| Compound | Symmetry | Case | Theory | Remark | Result | observed |
|---|---|---|---|---|---|---|
| lutetium gallium aluminum oxide LuGa$_{2}$AlO$_{6}$ | R3 | Mg substituting for Al (MgAl), 1 in 4 | GGA-PBEsol | - | cell parameter a 5.112 Å; c lattice constant 13.71 Å; avg. dopant–NN distance (6 neighbors) 2.060 Å; ΔV/V (per-atom volumes) 1.751 % | - |
| W3Mo2 | Fmmm | (010) surface, 8.9 Å film | GGA-PBEsol | - | electronic density of states near the Fermi level (within about 0.2 eV) 0.841 states/eV per atom | - |
| AlBSb$_{2}$ | R3m | neutral antisite Al on the B sublattice (AlB), 28-atom cell, from the pure elements | PET-OMAD-S (machine-learned potential) | - | formation energy E$_{f}$ -1.47 eV | - |
| HfZrTi2Si8 | Cm | neutral Ti-on-Si antisite (site 2 of 6), 24-atom cell, from the pure elements | PET-OMAD-S (machine-learned potential) | - | formation energy E$_{f}$ -0.12 eV | - |
| WSSe | R3m | sheet, 1 layer | PBE+D3(BJ) | - | m$_{h}$* (harmonic average over directions) 0.469 mₑ | - |
| (0001)-oriented hcp ruthenium surface | - | 8.5 Å film | GGA-PBEsol | - | theoretical band gap 0.00 eV | bulk Ru (P63/mmc): band gap 0 eV (a metal, no gap) |
| (110)-oriented γ-lithium metaborate surface | - | 6.0 Å film | HSE06@PBE | - | theoretical band gap 6.96 eV | bulk LiBO2 (P21/c): optical gap 7.56 eV (vacuum-UV transmission cutoff) |
| HfN (hafnium nitride) | P6$_{3}$/mmc | - | vdW-DF-C09 | doubtful: it includes the strain energy of another functional's geometry | formation enthalpy -2.17 eV atom⁻¹ | HfN (B1, Fm-3m): formation enthalpy -88.2 kcal/mol (298 K) |